{"compound": "cubic intermetallic CeOs₂", "space_group": "Fd-3m", "method": "GGA-PBE", "V/N [A^3/atom]": 18.5}
{"compound": "1×10¹³ cm⁻³ Ge-doped GaAs with +0.3% lattice strain", "method": "effective-mass theory with HSE06 parameters and dopant level", "binding energy [meV]": 29.2, "rms radial extent [nm]": 3.41}
{"compound": "monoclinic bismuth copper oxide BiCuO₂", "space_group": "C2/c", "method": "r2SCAN+rVV10", "density [g cm⁻³]": 7.42, "decomposition energy ΔE_d (compound minus competing phases) [meV atom⁻¹]": 142, "cohesive energy E_c [eV atom⁻¹]": 4.02}
{"compound": "orthorhombic niobium nickel silicide Nb₃NiSi₃", "space_group": "Immm", "method": "r²SCAN", "density [g cm⁻³]": 6.69, "cohesive energy E_c [eV atom⁻¹]": 6.12, "D(E_F) [per eV per atom]": 0.186}
{"compound": "tetragonal intermetallic ZrIn₃ (101) surface", "space_group": "I4/mmm", "method": "r2SCAN+rVV10", "vacuum work function [eV]": 4.32}
{"compound": "monoclinic Pb₂TeO₅ (110) surface", "space_group": "C2/c", "method": "r2SCAN+rVV10", "specific surface energy [J m⁻²]": 0.63}
{"compound": "hexagonal intermetallic ScMgGa", "space_group": "P-62m", "method": "GGA-PBE", "net magnetization [μB/atom]": 0.00}
{"compound": "hexagonal platinum boride PtB (20-21) surface", "space_group": "P6₃/mmc", "method": "r2SCAN+rVV10", "specific surface energy [J m⁻²]": 0.91}
{"compound": "rhombohedral cesium platinum telluride Cs₅PtTe", "space_group": "R3m", "method": "rev-vdW-DF2", "density [g cm⁻³]": 4.08, "D(E_F) [per eV per atom]": 0.294}
{"compound": "B11 TiCu (102) surface", "method": "GGA-PBE", "vacuum work function [eV]": 4.17}
{"compound": "Na2SeO4", "space_group": "Fddd", "method": "DD-r2SCANH with spin-orbit coupling", "DD-r2SCANH minimum direct gap minus fundamental gap [eV]": 0.08}
{"compound": "BAs grown in a hydrogen ambient (10^−1 bar, 900 °C, anion share 0) with Be at a doping level of 10^19.36 cm⁻³ and given a post-growth anneal at 700 °C", "method": "VASP (PBEsol with hybrid band edges)", "log10 of the hole concentration in cm⁻³": 19.36, "acceptor energy level [eV]": 0.0474, "compensating charge density (log10 of the value in cm⁻³)": 12.11, "log10 dopant solubility [cm^-3]": 19.22, "μ − μ_sat [eV]": 0.0662}
{"compound": "LaCu2", "space_group": "P6/mmm", "system": "(10-11) surface", "method": "GGA-PBE", "specific surface energy [J m⁻²]": 0.87}
{"compound": "orthorhombic strontium bromide SrBr₂", "space_group": "Pnma", "method": "r2SCAN+rVV10", "V/N [A^3/atom]": 29.9, "experimental value": "SrBr2 (P4/n): volume 32.22 Å³/atom (diffraction)"}
{"compound": "orthorhombic intermetallic Ba₂Pt₂Al", "space_group": "Immm", "method": "GGA-PBE", "density [g cm⁻³]": 8.53, "decomposition energy ΔE_d (compound minus competing phases) [meV atom⁻¹]": 60, "cohesive energy E_c [eV atom⁻¹]": 4.41, "D(E_F) [per eV per atom]": 0.50}
{"compound": "cubic Sr₃NPo", "space_group": "Pm-3m", "method": "r2SCAN+rVV10", "net magnetization [μB/atom]": 0.00}
{"compound": "orthorhombic InOCl", "space_group": "Pmmn", "method": "r²SCAN", "density [g cm⁻³]": 4.56, "decomposition energy ΔE_d (compound minus competing phases) [meV atom⁻¹]": -11, "cohesive energy E_c [eV atom⁻¹]": 3.82, "experimental value": "density 4.64 g/cm³"}
{"compound": "Cs3InI4", "space_group": "R3m", "system": "no spin", "method": "r2SCAN+rVV10", "V/N [A^3/atom]": 45.3}
{"compound": "monoclinic sodium thallium fluoride NaTl₂F₄", "space_group": "C2/m", "method": "HSE", "theoretical min. direct gap [eV]": 3.94}
{"compound": "Cr³⁺ in Rb₂NaGaF₆ at P = 4 GPa", "method": "embedded-cluster CASCI(3,5) on r2SCAN orbitals", "²E level [eV]": 1.966, "⁴T_2 absorption energy [eV]": 1.800, "⁴T_2 absorption–emission Stokes shift [eV]": 0.326, "luminescence energy [eV]": 1.474}
{"compound": "Ba3Al2Si2", "space_group": "Immm", "method": "r2SCAN+rVV10", "V/N [A^3/atom]": 31.2, "experimental value": "volume 29.86 Å³/atom (diffraction)"}
{"compound": "CsNO2", "space_group": "Cm", "method": "r2SCAN+rVV10", "density [g cm⁻³]": 3.32, "decomposition energy ΔE_d (compound minus competing phases) [meV atom⁻¹]": 32, "cohesive energy E_c [eV atom⁻¹]": 3.84, "experimental value": "CsNO2 (cubic, Pm-3m): density 3.5 g/cm³"}
{"compound": "threefold F beside Ti in HfO2 at Δμ(O) = −4.5 eV", "method": "VASP (PBEsol, Makov-Payne)", "thermal depth of the first trapped electron [eV]": 1.13, "E_rel (first electron) [eV]": 0.801, "binding energy (BE) [eV]": 0.0506}
{"compound": "+0.6% strained GaP with Zn doping of 8 × 10¹⁶ cm⁻³", "method": "VASP (PBEsol)", "binding energy [meV]": 49.1, "rms radial extent [nm]": 2.31, "temperature of free-carrier freeze-out [K]": 169}